First-principles data

In the lab, Li4GeS4 (Pnma) shows a = 14.034, b = 7.755, c = 6.15 Å (diffraction, on the paper's own axes). We ran BEEF-vdW on thio-LISICON Li4GeS4 and found that its lattice constant a is 14.082 Å, its lattice constant b is 7.780 Å and its lattice constant c is 6.237 Å.
As measured, FeCO3 (R-3c) has a volume of 9.76 Å³/atom (diffraction). When siderite (iron(II) carbonate) is calculated with MS2, the volume is 8 Å³ per atom.
We ran an optimally tuned hybrid with spin-orbit coupling on orthorhombic Cs2CuNbSe4 (Fddd) (using the r2SCAN-rVV10 relaxed structure) and found that its calculated least direct gap is 3.57 eV.
Measurements on Cu3NbS4 (P-43m) find a = 5.501 Å (powder XRD). We ran PBEsol on sulvanite copper niobium sulfide (P-43m) and found that its lattice constant a is 5.425 Å.